We ran DFT-PBEsol on an Al dopant on a Zn site (site 1 of 3) in La-Pt-Zn compound LaPt2Zn in P6_3/mmc, hexagonal (1 in every 6 substituted) and found that its lattice constant a is 5.562 Å, its lattice constant c is 16.51 Å, its mean distance from the doped site to its 6 nearest neighbours is 2.577 Å and its change in volume per atom is 0.186 %. We ran DFT-PBE on the Co-Pd compound CoPd in R-3m, rhombohedral and found that its lattice constant a is 2.680 Å, its lattice constant c is 12.89 Å, its density is 10.28 g/cm³, its mean distance to the nearest neighbour is 2.647 Å and its shortest distance between two atoms is 2.647 Å. We ran PBE+D3(BJ) on an I dopant on a Se site (site 1 of 4) in Mo3SSe4Te in Cm, monoclinic (1 in every 12 substituted) and found that its lattice constant a is 13.19 Å, its lattice constant b is 3.301 Å, its lattice constant c is 9.991 Å, its mean distance from the doped site to its 3 nearest neighbours is 2.713 Å and its change in volume per atom is 1.976 %. When a N dopant on a C site (site 4 of 5) in ordered Sn0.2Si0.8C in R3m, rhombohedral (1 in every 20 substituted) is calculated with DFT-PBEsol, the lattice constant a is 3.172 Å, the lattice constant c is 39.07 Å, the mean distance from the doped site to its 4 nearest neighbours is 1.953 Å and the change in volume per atom is -0.414 %. We ran PBE+D3(BJ) on a Sn dopant on a Ga site (site 2 of 2) in In2Ga2Se3Te in P3m1, trigonal (1 in every 8 substituted) and found that its lattice constant a is 4.007 Å, its lattice constant c is 16.36 Å, its mean distance from the doped site to its 4 nearest neighbours is 2.760 Å and its change in volume per atom is 1.818 %. When pyrite-type platinum diantimonide in Pa-3, cubic is calculated with DFT-r2SCAN, the lattice constant a is 6.504 Å. In experiments on it, a = 6.43 Å (powder X-ray diffraction with silicon standard). When the indium gold oxide InAu3O2 in Pmma, orthorhombic is calculated with DFT-PBE, the lattice constant a is 7.659 Å, the lattice constant b is 6.240 Å, the lattice constant c is 5.057 Å, the density is 10.14 g/cm³, the mean distance to the nearest neighbour is 2.115 Å and the mean distance from Au to its 2 nearest neighbours is 2.069 Å. When In5GaN3As3 in P31m, trigonal is calculated with DFT (LDA), the lattice constant a is 6.497 Å and the lattice constant c is 6.504 Å. When TlAlPAs in P3m1 is calculated with DFT-PBE, the lattice constant a is 4.159 Å and the lattice constant c is 13.76 Å. We ran DFT-PBEsol on TiGeO4 in P-42_1m, tetragonal and found that its lattice constant a is 4.496 Å, its lattice constant c is 5.883 Å, its density is 5.152 g/cm³, its mean distance to the nearest neighbour is 1.905 Å and its shortest distance between two atoms is 1.892 Å. We ran DFT (LDA) on the lanthanum palladium antimonide LaPd2Sb2 in P4/nmm, tetragonal and found that its lattice constant a is 4.614 Å and its lattice constant c is 10.27 Å. Measurements on LaPd2Sb2 (P4/nmm) find a = 4.568, c = 10.266 Å (CaBe2Ge2 type, polycrystal, x-ray diffraction). When an In dopant on a Sn site in ordered Sn0.5Ge0.5O2 in Pmn2_1, orthorhombic (1 in every 4 substituted) is calculated with DFT-PBEsol, the lattice constant a is 3.072 Å, the lattice constant b is 9.322 Å, the lattice constant c is 4.591 Å, the mean distance from the doped site to its 6 nearest neighbours is 2.118 Å and the change in volume per atom is 1.533 %. When ZrNbN2 in P-6m2 is calculated with DFT-PBE, the lattice constant a is 3.070 Å and the lattice constant c is 5.572 Å. When Hf3Sn3N8 in R-3m is calculated with DFT-PBEsol, the lattice constant a is 6.395 Å, the lattice constant c is 15.57 Å, the density is 9.066 g/cm³, the mean distance to the nearest neighbour is 2.114 Å and the mean distance from Hf to its 6 nearest neighbours is 2.175 Å. When a (010) film of NiCu2 (about 7 Å thick) is calculated with DFT-PBE, the lattice constant a is 2.532 Å, the lattice constant b is 7.611 Å, the mean distance to the nearest neighbour is 2.488 Å and the height between the outermost atoms is 5.330 Å. We ran DFT-PBE on C substituting for N (next to 1 Al and 5 Sc) in Sc5AlN6 in C2/m (8.33% C) and found that its lattice constant a is 16.41 Å, its lattice constant b is 3.158 Å, its lattice constant c is 5.480 Å, its mean distance from the doped site to its 6 nearest neighbours is 2.241 Å and its change in volume per atom is 0.970 %. When Fe substituting for Ga in zinc-blende GaP in F-43m (1 in 16) is calculated with DFT-PBE, the lattice constant a is 5.494 Å and the change in volume per atom is -0.419 %. We ran DFT-PBEsol on Ge5C in I-4m2, tetragonal and found that its lattice constant a is 3.747 Å, its lattice constant c is 16.15 Å, its density is 5.493 g/cm³, its mean distance to the nearest neighbour is 2.269 Å and its shortest distance between two atoms other than H is 2.145 Å. When a Se dopant on a N site (site 4 of 6) in hafnium zirconium titanium nitride HfZr4TiN6 in Cm, monoclinic (doped with 16.7% selenium) is calculated with DFT-r2SCAN, the lattice constant a is 12.90 Å, the lattice constant b is 3.210 Å, the lattice constant c is 7.941 Å, the mean distance from the doped site to its 6 nearest neighbours is 2.565 Å and the change in volume per atom is 12.02 %. We ran DFT-PBE on ε-nickel nitride and found that its lattice constant a is 4.614 Å and its lattice constant c is 4.301 Å. When it is measured, a = 4.622, c = 4.306 Å. When the zirconium titanium nitride Zr2TiN3 in P-3m1, trigonal is calculated with DFT-PBEsol, the lattice constant a is 3.147 Å, the lattice constant c is 7.678 Å, the density is 6.866 g/cm³, the mean distance to the nearest neighbour is 2.206 Å and the shortest distance between two atoms is 2.158 Å. When an As dopant on a Se site (next to 1 Hg and 3 Mg) in ordered Mg0.5Hg0.5Se in R3m, rhombohedral (doped with 12.5% arsenic) is calculated with DFT-PBE, the lattice constant a is 4.342 Å, the lattice constant c is 21.08 Å, the mean distance from the doped site to its 4 nearest neighbours is 2.599 Å and the change in volume per atom is -0.379 %. When WSSe in P3m1 is calculated with PBE+D3(BJ), the lattice constant a is 3.215 Å and the lattice constant c is 24.93 Å. When Sn4S5Te2Se in Cm, monoclinic is calculated with DFT-r2SCAN, the lattice constant a is 13.30 Å, the lattice constant b is 7.622 Å, the lattice constant c is 7.845 Å and the β of the conventional cell is 125.8 °. We ran DFT-PBE on TiN (titanium nitride) and found that its lattice constant a is 4.248 Å. In the lab, it shows a = 4.24 Å. We ran DFT-PBE on a (11-20) film of ordered Cd0.5Zn0.5 (~9 Å thick) and found that its lattice constant a is 4.865 Å, its lattice constant b is 5.196 Å, its mean distance to the nearest neighbour is 2.734 Å and its height between the outermost atoms is 7.816 Å. We ran DFT-PBE on a sheet of PtS2 (platinum disulfide) and found that its lattice constant a is 3.573 Å, its mean distance to the nearest neighbour is 2.401 Å, its height between the outermost atoms is 2.457 Å and its mean distance from S to its 3 nearest neighbours is 2.401 Å. When Pd substituting for Ir in Co3Ir in P63/mmc (1 in 6) is calculated with DFT-PBE, the lattice constant a is 5.154 Å, the lattice constant c is 4.125 Å, the mean distance from the doped site to its 12 nearest neighbours is 2.587 Å and the change in volume per atom is 0.675 %. We ran rev-vdW-DF2 on alpha-GeSe in Pnma and found that its lattice constant a is 11.07 Å, its lattice constant b is 3.898 Å and its lattice constant c is 4.372 Å. Experiment gives it a = 10.828, b = 3.834, c = 4.382 Å (orthorhombic Pnma, 300 K, Pnma setting, powder XRD, on the paper's own axes). We ran DFT-r2SCAN on a Sr dopant on a Ca site in calcium bismuth niobium oxide Ca2BiNbO6 in Amm2, orthorhombic (1 in every 8 substituted) and found that its lattice constant a is 7.461 Å, its lattice constant b is 5.968 Å, its lattice constant c is 9.475 Å, its mean distance from the doped site to its 5 nearest neighbours is 2.518 Å and its change in volume per atom is 0.402 %. We ran DFT-PBE on a vanadium dopant on a Cr site in a sheet of chromium manganese oxide CrMn2O6 (1 in every 4 substituted) and found that its lattice constant a is 5.029 Å, its height between the outermost atoms is 1.940 Å, its mean distance from the doped site to its 6 nearest neighbours is 1.908 Å and its change in area per atom is 0.377 %. We ran PBE+D3(BJ) on MoVS3Te in Pm, monoclinic and found that its lattice constant a is 5.597 Å, its lattice constant b is 3.212 Å, its lattice constant c is 12.39 Å, its density is 5.524 g/cm³, its mean distance to the nearest neighbour is 2.406 Å and its β of the conventional cell is 90.69 °.